PBE run on strontium zinc vanadium oxide (SrZnVO4) (I4mm) finished: unit-cell parameter a = 3.742 Å, c-axis length = 12.61 Å, density = 5.040 g cm⁻³, mean nearest-neighbour (NN) spacing = 1.930 Å
PET-OMat-S (machine-learned potential) run on Pt-Ag compound PtAg (P63/mmc) finished: bulk modulus = 158 GPa
PET-OMat-S (machine-learned potential) run on manganese nickel cadmium carbide (Mn3Ni3Cd2C2) (P4mm) finished: frequency of the lowest Γ-point optical mode (negative values denote imaginary frequencies) = 97.52 cm^-1
GFN1-xTB (tight binding) run on silver (R-3m) finished: atomic volume = 18.9 A^3/atom; vs experiment: Ag (Fm-3m): volume = 16.87 Å³/atom (diffraction)
PET-OMAD-S (machine-learned potential) run on silver bismuth vanadium oxide (AgBiV2O7) (C2) (remark: without LO-TO splitting) finished: highest Γ-point phonon frequency = 880 cm^-1
PBEsol run on Ni-Fe-Ru compound Ni4FeRu3 (R-3m), under 2.5 GPa finished: total magnetic moment per atom = 0.55 Bohr magnetons per atom
r2SCAN run on K4SbTaO6 (P3) (remark: without LO-TO splitting) finished: highest Γ-point phonon frequency = 805 cm^-1
PBE run on hexagonal magnesium diboride, under 3 GPa finished: relative volume change = -1.979 %
PBE run on scandium aluminum nitride (Sc5Al2N7) (R-3m) (remark: doubtful: the gap is so narrow that the bands may be inverted) finished: effective mass of electrons = 0.30 m₀
PBE run on molybdenum titanium nitride (Mo5TiN6) (P-3m1) finished: N(E) within ~0.4 eV of E_F = 0.643 states/eV per atom
PET-OMat-S (machine-learned potential) run on Ni-Ag-Cu-Bi compound Ni4AgCuBi2 (Pm) (remark: doubtful: it relaxed to a cell whose proportions differ from the given one's by over 8%) finished: atomic volume = 16.4 A^3/atom
SevenNet-0 (machine-learned potential) run on ordered K0.5Na0.5NbO3 (R3) finished: atomic volume = 14.7 A^3/atom